Formula & Space group & Case & Functional & Volume [Å3/atom] & measured \\
\hline
Bi6O8Te & R-3 & - & MACE-MPA-0 (machine-learned potential) & 21 & - \\
In6GaAs7 & R3 & - & DFT (PBEsol) & 27 & - \\
CoCu7 & P-6m2 & - & EAM (force field) & 13 & - \\
NbRu5C4 & P4/mmm & - & DFT (PBEsol) & 11 & - \\
rhombohedral Ag$_6$Pd & R$\bar{3}$ & - & MACE-MPA-0 (machine-learned potential) & 18 & - \\
trigonal CsLiZrF$_6$ & P$\bar{3}$1c & - & HSE06 hybrid DFT & 19 & - \\
hanawaltite (Hg$_7$O$_3$Cl$_2$) & - & +2% (001) biaxial strain & r²SCAN+D4 & 22 & unstrained Hg7O3Cl2 (Pbcm): volume 22.02 Å³/atom (diffraction) \\
wurtzite ZnTe & - & +1% axial strain in the [11$\bar{2}$0] direction & DFT (PBEsol) & 28 & unstrained ZnTe (P63mc): volume 27.59 Å³/atom (diffraction) \\
monoclinic C$_6$H$_{21}$AlN$_3$P & Cc & - & HSE06+D3(BJ) & 9 & - \\
orthorhombic RbNa$_5$As$_2$ & Immm & - & r²SCAN0 & 31 & - \\
hexagonal Sc$_3$Sb$_2$Te & P6$_3$/mmc & - & DFT (PBEsol) & 25 & - \\
wurtzite HgS & - & - & Stillinger-Weber (force field) & 25 & HgS (F-43m): volume 25.05 Å³/atom (diffraction) \\